{"formula": "Sb2SSe2", "sg": "R-3m", "lab value": "Sb2SSe2 (alloy, Pnma): band gap 1.25 eV (nanostructure, optical absorption)", "xc": "HSEsol", "calculated smallest direct gap [eV]": 0.306}
{"formula": "(110)-oriented half-Heusler NiSbTi surface", "case": "thickness t = 6.2 Å", "xc": "vdW-DF-C09", "remark": "doubtful: it includes the strain energy of another functional's geometry", "surface energy [J/m²]": 1.54}
{"formula": "(001)-oriented ordered Si0.5Sn0.5 surface", "sg": "P4322", "case": "11.9 Å film with H-terminated surfaces", "xc": "DFT (PBEsol)", "electron affinity [eV]": 3.85}
{"formula": "(100)-oriented GeMgMn surface", "sg": "P4/nmm", "case": "thickness t = 7.7 Å", "xc": "r2SCAN+rVV10", "remark": "doubtful", "work function [eV]": 4.17}
{"formula": "(11-20)-oriented GeNbPt surface", "sg": "P-6m2", "case": "thickness t = 6.5 Å", "xc": "SevenNet-l3i5 (machine-learned potential)", "surface energy [J/m²]": 1.07}
{"formula": "MoSe8TaW2", "sg": "Cm", "xc": "r2SCAN+D3(BJ)", "density of states within about 0.4 eV of the Fermi level [states/eV per atom]": 0.253}
{"formula": "ordered Ge0.75Si0.25C", "sg": "P-6m2", "case": "point defect Vac_Ge^{0} (site 2 of 2), 32-atom cell, μ_i = μ_i(pure element)", "xc": "rVV10", "remark": "doubtful", "formation energy [eV]": 4.98}
{"formula": "Ag2AuMg3", "case": "(101)-cut slab, roughly 9 Å in thickness, corresponding to a {310} face of the cubic parent", "xc": "DFT (PBEsol)", "density of states within about 0.2 eV of the Fermi level [states/eV per atom]": 0.361}
{"formula": "CoMn2O3S3", "sg": "Cm", "xc": "HSE12s", "calculated band gap [eV]": 0.00}
{"formula": "CdCl2O2PbSr", "sg": "Cm", "case": "point defect Vac_Cd^{0}, 28-atom cell, μ_i = μ_i(pure element)", "xc": "DFT (PBEsol)", "remark": "doubtful", "formation energy [eV]": 4.35}
{"formula": "NpOSe", "sg": "P4/nmm", "xc": "DFT (r2SCAN)", "remark": "doubtful: it includes the strain energy of another functional's geometry", "formation energy [eV per atom]": -2.69}
{"formula": "(010)-oriented BiCsRbTl surface", "sg": "Imm2", "case": "thickness t = 12.5 Å", "xc": "hybrid DFT (HSE06)", "calculated band gap [eV]": 0.41}
{"formula": "Hf2MoSi2", "sg": "P4/mbm", "xc": "DFT (r2SCAN)", "density of states within about 0.4 eV of the Fermi level [states/eV per atom]": 0.324, "shear modulus (Hill average) [GPa]": 118.7, "Young's modulus (Hill average) [GPa]": 292.7, "elastic constant C11 [GPa]": 327.4, "elastic constant C12 [GPa]": 137.5, "elastic constant C13 [GPa]": 111.6}
{"formula": "CsRbTe3", "sg": "Cmc21", "xc": "MS2", "formation energy [eV per atom]": -0.82}
{"formula": "Au2Cu2PdZn2", "case": "(001)-cut slab, approximately 12 Å thick, indexed in the ordered unit cell, with Cd on the outermost Au sites", "xc": "DFT (PBEsol)", "remark": "doubtful", "density of states within about 0.2 eV of the Fermi level [states/eV per atom]": 0.382}
{"formula": "Cd2KNaSb2", "sg": "P-3m1", "xc": "hybrid DFT (HSE06)", "volume [Å³ per atom]": 30.7}
{"formula": "Nb3Te4", "sg": "P63/m", "case": "Au substituting for Nb, 8.33% Au", "xc": "r2SCAN+D3(BJ)", "density of states within about 0.4 eV of the Fermi level [states/eV per atom]": 0.395}
{"formula": "(010)-oriented Ge4ScTi surface", "sg": "Amm2", "case": "thickness t = 7.5 Å", "xc": "DFT (r2SCAN)", "work function [eV]": 4.32}
{"formula": "Ge3HfPRh6", "sg": "P-6m2", "case": "point defect Vac_Rh^{0} (11-fold site), 33 atoms/cell", "xc": "DFT (r2SCAN)", "mean outward shift of the defect site's first shell of neighbours [Å]": -0.090, "largest shift of a host atom [Å]": 0.371}
{"formula": "(11-20)-oriented MoTa2Ti6 surface", "sg": "P-3", "case": "thickness t = 11.8 Å", "xc": "DFT (r2SCAN)", "mean distance to the nearest neighbour [Å]": 2.674, "distance between the film's outermost nuclei [Å]": 10.20, "shortest distance between two atoms [Å]": 2.573}
{"formula": "alpha-As2Te3", "sg": "C2/m", "lab value": "a = 14.4 Å (300 K, on the paper's own axes)", "xc": "r2SCAN+rVV10", "lattice constant a [Å]": 14.67, "lattice constant b [Å]": 4.025, "lattice constant c [Å]": 10.01}
{"formula": "Cd7S2Se6Zn", "sg": "Pm", "case": "point defect Vac_Se^{0} (site 5 of 6), 32 atoms/cell", "xc": "PBEsol+D3(BJ)", "calculated widest gap near the Fermi level [eV]": 0.841, "calculated gap between filled and empty levels [eV]": 0.841}
{"formula": "(110)-oriented RuTa4W surface", "sg": "P4/mmm", "case": "thickness t = 9.0 Å", "xc": "optB88-vdW", "work function [eV]": 4.29}
{"formula": "NaO4U", "sg": "R-3m", "case": "point defect Vac_O^{0} (4-fold site), 24 atoms/cell", "xc": "r2SCAN+SOC", "remark": "doubtful", "density of states within about 0.4 eV of the Fermi level [states/eV per atom]": 0.458}